Simulation summary

compound	space group	system	method	remark	result	observed
zinc-blende InAs	-	under biaxial strain of -4.5% in the (001) plane	RPBE	-	cell volume per atom 29.2 Å³/atom	unstrained InAs (F-43m): volume = 27.79 Å³/atom (diffraction)
TaSiC2	No. 156	under biaxial strain of -1.2% in the (0001) plane	PET-OMat-S (machine-learned potential)	-	E_strain 4.527 meV atom⁻¹; mean in-plane stress σ∥ (positive = tensile) -4.972 GPa	-
titanium carbide Ti8C5	No. 166	under biaxial strain of +0.5% in the (11-20) plane	r2SCAN+D3(BJ)-ATM	-	cell volume per atom 12.3 Å³/atom	-
HfZr2TiO8	C222	-2% biaxial strain in the (001) plane	PBEsol	-	cell volume per atom 13.2 Å³/atom	-
ordered In0.5Ga0.125Al0.375N	No. 8	+1% equibiaxial strain in (001), other strain components zero	PBE	-	average distance from each atom to its closest neighbor 1.998 angstrom; shortest center-to-vertex distance in the Ga coordination polyhedron 1.991 angstrom; largest Ga–ligand distance in the first coordination shell 2.126 angstrom	-
In3GaN4	Pm	+1.5% shear strain between [001] and [010]	WC	-	calculated band-gap energy 0.00 eV	-
ordered Hf0.75Ti0.25N	No. 221	+1.5% uniaxial deformation along [111]	PBE	-	cell volume per atom 11.4 Å³/atom	-
hafnium tantalum molybdenum carbide HfTaMoC3	No. 5	-	WC	-	mean density of states in a window of roughly ±0.4 eV centred on EF 0.397 states/eV per atom	-
ordered W0.5Mo0.5SSe	No. 156	under biaxial strain of +2.4% in the (0001) plane	HSE06@PBE	-	calculated lowest direct bandgap 1.842 eV	W0.5Mo0.5SSe (alloy, P63/mmc): optical gap = 1.74 eV (nanostructure, UV-Vis absorbance)
ordered TiGe0.5Si1.5	No. 13	under biaxial strain of +3% in the (001) plane	PBEsol	-	cell volume per atom 15.0 Å³/atom	-
ordered Mg0.5Zn0.5O	No. 123	under biaxial strain of +3% in the (001) plane	PBE	-	E_strain 11.99 meV atom⁻¹; mean in-plane stress σ∥ (positive = tensile) 6.183 GPa	-
ordered Sn0.25Ge0.5Si0.25O2	No. 143	external pressure of 15 GPa	PBEsol	-	orientationally averaged effective hole mass (harmonic average) 1.391 m0	-
sulphotsumoite (Bi3Te2S)	-	-	PBE+D3(BJ)	-	unit-cell parameter a 4.318 angstrom; lattice parameter c 23.24 angstrom; calculated density 8.089 g/cm3; average distance from each atom to its closest neighbor 2.992 angstrom	a = 4.316, c = 23.43 Å (X-ray diffraction), density = 8.03 g/cm³ (sulphotsumoite, from X-ray cell)
ordered Zn0.5Cd0.5Se0.5Te0.5	No. 156	-	PBEsol	doubtful	mean high-frequency relative permittivity 8.524; mean long-wavelength refractive index 2.920	-
KYIn2Bi2	Pmm2	at 3 GPa	PBE	-	cell volume per atom 29.2 Å³/atom	-
intermetallic WMo2	No. 69	same cell size and shape as NbMo2	revTPSS	-	calculated band-gap energy 0.00 eV	-
NaCdSb	P4/nmm	-	PBEsol	-	compression modulus 31 GPa	-
intermetallic CoAg	No. 187	-	PBE	-	cell volume per atom 14.6 Å³/atom	-
Mg4ZrN4	P-43m	+1% biaxial strain in the (001) plane	rVV10	-	conduction-band effective mass 0.38 m0	-
GeSiO4	C2	at 4 GPa	vdW-DF-cx	-	cell volume per atom 13.1 Å³/atom	-
ordered Cd0.5Hg0.5Se0.5Te0.5	No. 156	-	Stillinger-Weber (force field)	-	arithmetic mean of the Voigt and Reuss shear moduli 20.36 GPa; isotropic Young's modulus in the Voigt–Reuss–Hill (VRH) scheme 53.35 GPa; elastic constant C11 74.38 GPa; elastic constant C12 33.24 GPa; elastic constant C13 31.49 GPa; elastic constant C33 80.99 GPa	-
tantalum niobium oxide TaNbO5	No. 26	-	PBE	-	calculated band-gap energy 2.77 eV	-
Ge2SbInTe5	P3m1	-	PET-OMAD-S (machine-learned potential)	doubtful: it includes the strain energy of another functional's geometry	ΔHf -0.15 eV/atom	-
shandite-type Ni3Sn2S2	No. 166	+1% equibiaxial strain in (10-10), other strain components zero	PBEsol	-	mean density of states in a window of roughly ±0.2 eV centred on EF 0.523 states/eV per atom; E_strain 1.982 meV atom⁻¹; mean in-plane stress σ∥ (positive = tensile) 2.028 GPa	-